When unstrained BeTe (zinc blende, F-43m) is measured, the smallest direct gap is 4.1 eV (300 K, optical reflection). When zinc-blende beryllium telluride (+0.75% uniaxial deformation along [001]) is calculated with TM, the calculated smallest valence-to-conduction band gap at the same k-point is 3.707 eV.

When rhombohedral GeCd2Zn3O6 (#146) is calculated with HISS, the calculated smallest valence-to-conduction band gap at the same k-point is 3.350 eV and the directionally averaged hole effective mass (harmonic mean) is 0.990 mₑ.

When monoclinic ZnCdGa4O8 (#12) is calculated with HSE06, the calculated smallest valence-to-conduction band gap at the same k-point is 2.725 eV.

We ran DD-PBE0 on triclinic Bi2In2S5O (#1) (biaxially strained by -1.5% in the (010) plane) and found that its calculated smallest valence-to-conduction band gap at the same k-point is 2.341 eV.

When orthorhombic InGaPSb (#25) (in the unit cell of InGaAsSb) is calculated with HSE06, the calculated smallest valence-to-conduction band gap at the same k-point is 0.278 eV.

We ran HISS on rhombohedral HgCd3S3Te (#160) and found that its calculated smallest valence-to-conduction band gap at the same k-point is 0.500 eV.

In the lab, BN (hexagonal (layered), P63/mmc) shows a smallest direct gap of 6.42 eV (film, 300 K, photocurrent excitation spectroscopy). When h-boron nitride is calculated with GW (G0W0@HSE06), the calculated smallest valence-to-conduction band gap at the same k-point is 6.899 eV.

We ran PBEsol+U on rhombohedral Au3NbSeTe3 (#160) and found that its calculated smallest valence-to-conduction band gap at the same k-point is 1.231 eV.

When cubic Ca6HfSe2S6 (#225) is calculated with HISS+SOC, the calculated smallest valence-to-conduction band gap at the same k-point is 3.635 eV.

In experiments on YCuOSe (P4/nmm), the optical gap is 2.58 eV (polycrystal, bulk). When YCuOSe (P4/nmm) is calculated with HSE06, the calculated smallest valence-to-conduction band gap at the same k-point is 2.610 eV.

We ran MN15 on Sr3STe2 (I4/mmm) and found that its calculated smallest valence-to-conduction band gap at the same k-point is 3.731 eV.

Experimentally, TiZrO4 (alloy, Pbcn) has a band gap of 3.65 eV (diffuse reflectance at room temperature). When TiZrO4 (Pmc21) is calculated with HSE06, the calculated smallest valence-to-conduction band gap at the same k-point is 4.668 eV.

When PbO (P4/nmm) is measured, the smallest direct gap is 2.84 eV (300 K, optical absorption). When tetragonal PbO (lead(II) oxide) (#136) is calculated with B3LYP, the calculated smallest valence-to-conduction band gap at the same k-point is 0.981 eV.

We ran HSE06 on tetragonal In5PSb4 (#82) and found that its calculated smallest valence-to-conduction band gap at the same k-point is 0.443 eV and its directionally averaged hole effective mass (harmonic mean) is 0.068 mₑ.

When Ba2SnPbO6 (C2/m) (+2% uniaxial strain along [100], other dimensions held) is calculated with LMBJ, the calculated smallest valence-to-conduction band gap at the same k-point is 1.179 eV.

Experiment gives CrSi2 (P6222) a smallest direct gap of 0.67 eV (optical absorption). We ran revM06 on orthorhombic CrSi2 (chromium disilicide) (#70) and found that its calculated smallest valence-to-conduction band gap at the same k-point is 2.543 eV.

We ran DD-RSH-CAM on orthorhombic KTlGeCl5Br (#44) and found that its calculated smallest valence-to-conduction band gap at the same k-point is 4.252 eV.

When tetragonal SiGe3O8 (#81) is calculated with r2SCAN50, the calculated smallest valence-to-conduction band gap at the same k-point is 10.13 eV.

Measurements on SrTe (Fm-3m) find a smallest direct gap of 3.6 eV (optical spectroscopy). When rock-salt strontium telluride (#225) is calculated with r2SCANh, the calculated smallest valence-to-conduction band gap at the same k-point is 3.416 eV.

Measurements on unstrained MgTiO3 (geikielite, R-3) find a band gap of 3.7 eV. When geikielite (MgTiO3) (R-3) (-3.6% uniaxial strain along [1-100], other dimensions held) is calculated with DD-PBE0, the calculated smallest valence-to-conduction band gap at the same k-point is 5.875 eV.

When monoclinic Sc3AlN4 (#12) (biaxially strained by +1.5% in the (001) plane) is calculated with B3LYP, the calculated smallest valence-to-conduction band gap at the same k-point is 2.772 eV.

When tetragonal Cs2Ba2AsSb (#99) (under 1 GPa pressure) is calculated with HSE12, the calculated smallest valence-to-conduction band gap at the same k-point is 1.871 eV.

We ran DD-RSH-CAM on trigonal Cs2CaO2 (#164) and found that its calculated smallest valence-to-conduction band gap at the same k-point is 3.142 eV.

We ran rSCAN on Y3CuSnSe7 (P63) (on the lattice of La3CuSnSe7) and found that its calculated smallest valence-to-conduction band gap at the same k-point is 1.658 eV.